First-principles data

With revPBE, we obtain for 211 MAX phase Nb$_{2}$AlC a heat of formation of -0.5 eV/atom.

With rev-vdW-DF2, we obtain for rubidium copper zirconium sulfide (RbCuZrS$_{3}$) (space group Cmcm) an a-axis lattice constant of 3.751 angstrom, a unit-cell parameter b of 14.534 angstrom and a c lattice constant of 9.783 angstrom. In the lab, it shows a = 3.76 Å (single crystal, 293 K, single-crystal X-ray diffraction, on the paper's own axes).

With r2SCAN+D3, we obtain for CeRhAs (space group Pnma) a spin contribution to the Ce magnetic moment of 0.28 μB.

Calculations on cubic Laves phase ZrMo$_{2}$ with PBE yield a bulk modulus B$_{0}$ of 189 GPa. Experimentally, ZrMo2 (Fd-3m) has a bulk modulus of 200.4 GPa (C15 Laves, polycrystal, sample with 5% Mo, corrected for porosity, ultrasonic pulse-echo).

With r2SCAN, we obtain for zircon-type terbium orthovanadate a bulk modulus B$_{0}$ of 143 GPa. In experiments on TbVO4 (I41/amd), the bulk modulus is 122 GPa (zircon, powder, 300 K, high-pressure synchrotron XRD).

With BEEF-vdW, we obtain for Dy4GaSbS9 (space group Aea2) (remark: 4f levels left out) a computed band gap of 2.3 eV. Measurements on it find a band gap of 2.58 eV (orthorhombic).

Calculations on zinc-blende gallium monoarsenide (space group F$\bar{4}$3m) with AM05 yield an elastic stiffness c33 of 108 GPa, an elastic stiffness c44 of 55.8 GPa and an elastic stiffness c66 of 55.8 GPa. Experiment gives it a C44 of 59.4 GPa (zinc blende).

With r2SCAN+U, we obtain for K2Mn(SO4)2·2H2O (space group P-1) a V/N of 12 A^3/atom. As measured, K2Mn(SO4)2·2H2O (P-1) has a volume of 11.94 Å³/atom (diffraction).

With r2SCANh, we obtain for rubidium copper vanadium sulfide (RbCu$_{2}$VS$_{4}$) (space group Ama2) an a-axis lattice constant of 7.415 angstrom, a unit-cell parameter b of 18.394 angstrom and a c lattice constant of 5.399 angstrom. In experiments on RbCu2VS4 (Ama2), a = 7.382, b = 18.187, c = 5.413 Å (293 K, diffraction, on the paper's own axes).

Calculations on scheelite-type BaWO4 (space group I41/a) with LDA (remark: the highest of several in any direction) yield an ω$_{LO}$(Γ) of 901 cm-1.

With revPBE, we obtain for monoclinic zinc diarsenide an a-axis lattice constant of 9.467 angstrom, a unit-cell parameter b of 7.856 angstrom, a c lattice constant of 8.206 angstrom and an interaxial angle β of 102.54 °. Measurements on ZnAs2 (P21/c) find a = 9.287, b = 7.691, c = 8.01 Å (X-ray diffraction, on the paper's own axes).

Calculations on orthorhombic GeS (space group Pnma) with revPBE+D3 (remark: D3 may have made this false) yield a static dielectric constant κ of 22. When it is measured, the static permittivity is 25.1 (along c).

Calculations on delta-molybdenum mononitride (space group P6$_{3}$mc) with r2SCAN+rVV10 yield an elastic stiffness c33 of 768 GPa, an elastic stiffness c44 of 263 GPa and an elastic stiffness c66 of 154 GPa.

With HSE06, we obtain for zinc-blende mercury(II) telluride an elastic stiffness c33 of 52.6 GPa, an elastic stiffness c44 of 22.5 GPa and an elastic stiffness c66 of 22.5 GPa. As measured, HgTe (F-43m) has a C44 of 20.4 GPa (single crystal, 290 K).

With RPBE, we obtain for intermetallic CaZn$_{2}$ (space group Imma) a V/N of 22 A^3/atom.

Calculations on diopside (calcium magnesium disilicate) (space group C2/c) with r2SCANh yield a static dielectric constant κ of 8. Measurements on it find a static permittivity of 8.6 (diopside, at 1 MHz).

Calculations on tricalcium tungstate (space group P2$_{1}$/c) with HSE06+D3 yield a computed smallest direct band-gap energy E$_{g}$,dir of 5.01 eV.

Calculations on CrB-type PrNi with AM05 yield a heat of formation of -0.2 eV/atom. As measured, PrNi (Cmcm) has a formation enthalpy of -0.291 eV per atom (by direct synthesis calorimetry).

Calculations on indium aluminum phosphide (InAlP$_{2}$) (space group I$\bar{4}$2d) with r2SCANh yield a computed band gap of 2.5 eV. Experiment gives Al0.5In0.5P (alloy, F-43m) a smallest direct gap of 2.61 eV (film, 6e+17 carriers per cm³, p-type cladding layer in laser structure, photoreflectance).

With r2SCANh, we obtain for sodium nitrite (space group Imm2) (remark: the highest polar mode's) a frequency of the q = 0 transverse optical mode of 1404 cm-1.

Calculations on YCd$_{4}$O(BO$_{3}$)$_{3}$ (space group Cm) with HSEsol yield a V/N of 12 A^3/atom. In experiments on YCd4O(BO3)3 (Cm), the volume is 11.94 Å³/atom (293 K, diffraction).

Calculations on zinc antimonate (space group P4$_{2}$/mnm) with r2SCAN+D4 yield a heat of formation of -1.7 eV/atom.

Calculations on caesium tetrachloromercurate (space group Pnma) with optB86b-vdW yield a V/N of 35 A^3/atom. Experiment gives Cs2HgCl4 (Pnma) a volume of 35.38 Å³/atom (diffraction).

With revPBE+D3, we obtain for 1T-vanadium(IV) selenide (remark: the same as without the splitting, since it is a metal in revPBE+D3) a frequency of the highest optical mode at Γ with LO–TO splitting of 359 cm-1.

With PBE, we obtain for Sr$_{4}$V$_{2}$O$_{4}$(Se$_{2}$O$_{5}$)(SeO$_{3}$)$_{4}$ (space group Fdd2) a heat of formation of -1.8 eV/atom.

With r2SCAN+D3, we obtain for KSb$_{5}$S$_{8}$ (space group Pc) a heat of formation of -0.5 eV/atom.

Calculations on dipotassium chromate (space group Pnma) with vdW-DF2 yield a heat of formation of -2.4 eV/atom. When it is measured, the formation enthalpy is -1403.7 kJ/mol (298 K).

Calculations on lead bismuth vanadium oxide (Pb$_{3}$BiV$_{3}$O$_{12}$) (space group Cc) with AM05 yield an a-axis lattice constant of 10.856 angstrom, a unit-cell parameter b of 15.356 angstrom, a c lattice constant of 9.392 angstrom and an interaxial angle β of 125.31 °.

Calculations on cotunnite-type lead dibromide with PBE+D3 yield an a-axis lattice constant of 7.998 angstrom, a unit-cell parameter b of 4.739 angstrom and a c lattice constant of 9.631 angstrom. As measured, it has a = 8.059, b = 4.732, c = 9.54 Å (diffraction, on the paper's own axes).

With RPBE, we obtain for cubic strontium difluoride (space group Fm$\bar{3}$m) a bulk modulus B$_{0}$ of 55 GPa. Experimentally, SrF2 (Fm-3m) has a bulk modulus of 69 GPa.

With rVV10, we obtain for cesium erbium zinc selenide (CsErZnSe$_{3}$) (space group Cmcm) a heat of formation of -1.4 eV/atom.

Calculations on copper diphosphide (space group P2$_{1}$/c) with PBEsol yield an a-axis lattice constant of 5.743 angstrom, a unit-cell parameter b of 4.763 angstrom, a c lattice constant of 7.434 angstrom and an interaxial angle β of 112.84 °. In the lab, it shows a = 5.8, b = 4.806, c = 7.526 Å (X-ray diffraction, on the paper's own axes).